{"compound": "stannite SnZnCu2S4", "method": "HSEsol", "computed smallest direct gap [eV]": 1.087}
{"compound": "LaBiAl2O6", "space_group": "I-42m", "method": "HSE06 hybrid DFT", "computed smallest direct gap [eV]": 3.919}
{"compound": "trigonal InAsO4", "space_group": "P3_121", "system": "ε_biax = +2.4% in the (0001) plane", "method": "WC", "computed smallest direct gap [eV]": 2.500}
{"compound": "cubic PbCsBr3", "method": "PBE0", "computed smallest direct gap [eV]": 2.994}
{"compound": "Yb2Ti2O7", "space_group": "Fd-3m", "method": "HSEsol", "remark": "4f levels left out", "computed smallest direct gap [eV]": 4.241}
{"compound": "monoclinic InSc4N5", "space_group": "C2/m", "system": "ε_biax = +0.8% in the (001) plane", "method": "DFT (PBE)", "computed smallest direct gap [eV]": 1.339}
{"compound": "MgZn4O5", "space_group": "R3m", "method": "PBEsol+D3(BJ)", "computed smallest direct gap [eV]": 0.896, "measured": "Zn0.8Mg0.2O (alloy, Fm-3m): smallest direct gap 4.73 eV (film, abstract says band gap)"}
{"compound": "Mg3Hf2O7", "space_group": "Cmc21", "method": "revPBE", "computed smallest direct gap [eV]": 4.719}
{"compound": "HfZrSi2O8", "space_group": "I-4", "method": "revPBE", "computed smallest direct gap [eV]": 4.533}
{"compound": "hexagonal MoWO4", "space_group": "P-6m2", "system": "-3% (0001) biaxial strain, out-of-plane dimension fixed", "method": "GW (G₀W₀@PBE)", "computed smallest direct gap [eV]": 2.251}
{"compound": "InGaAlAs3", "space_group": "Pmm2", "method": "SCAN", "computed smallest direct gap [eV]": 0.719}
{"compound": "orthorhombic AlB2N3", "space_group": "Cmc2_1", "method": "PBE+D3(BJ)", "computed smallest direct gap [eV]": 4.349}
{"compound": "paraelectric NbLiO3", "method": "HSE06@PBE", "computed smallest direct gap [eV]": 4.532, "measured": "NbLiO3 (R3c): smallest direct gap 3.9 eV (single crystal, 298 K, direct transition)"}
{"compound": "tetragonal RbCs2I3", "space_group": "I4/mmm", "system": "uniaxial [001] strain of -1.5%", "method": "PBE+D3(BJ)", "computed smallest direct gap [eV]": 3.943}
{"compound": "trigonal Cd4Se3Te", "space_group": "P3m1", "method": "r2SCAN meta-GGA", "computed smallest direct gap [eV]": 0.551}
{"compound": "tetragonal TaGaCaSrO6", "space_group": "I-4", "method": "PBE0@PBE", "computed smallest direct gap [eV]": 6.830}
{"compound": "trigonal AlIn2Sc3N6", "space_group": "P3m1", "method": "DFT (PBE)", "computed smallest direct gap [eV]": 1.266}
{"compound": "filled skutterudite Ru4CeP12", "system": "under 8 GPa", "method": "DFT (PBEsol)", "remark": "doubtful: the gap is so narrow that the bands may be crossed or inverted", "computed smallest direct gap [eV]": 0.085, "measured": "Ru4CeP12 (filled skutterudite, Im-3) at ambient pressure: band gap 0.09 eV (resistivity)"}
{"compound": "RbGeBrI2", "space_group": "Cm", "method": "DFT (PBE)", "computed smallest direct gap [eV]": 1.411}
{"compound": "trigonal PbSn2SeTe2", "space_group": "P3m1", "method": "PBEsol0", "computed smallest direct gap [eV]": 0.779}
{"compound": "orthorhombic ZnMgO2", "space_group": "Pmc2_1", "system": "uniaxial [100] strain of +1%", "method": "AM05", "computed smallest direct gap [eV]": 2.071, "measured": "ZnMgO2 (alloy, P63mc): band gap 4.5 eV (film)"}
{"compound": "rhombohedral GaP", "space_group": "R-3m", "method": "r2SCAN+D4", "computed smallest direct gap [eV]": 1.618, "measured": "GaP (zincblende, F-43m): smallest direct gap 2.78 eV (300 K, at zone centre)"}
{"compound": "monoclinic Cu5Ag3O4", "space_group": "Cm", "system": "ε_biax = +1.5% in the (001) plane", "method": "DFT (PBEsol)", "computed smallest direct gap [eV]": 0.286}
{"compound": "normal spinel SnZn2O4", "method": "HSE06 hybrid DFT", "computed smallest direct gap [eV]": 2.122}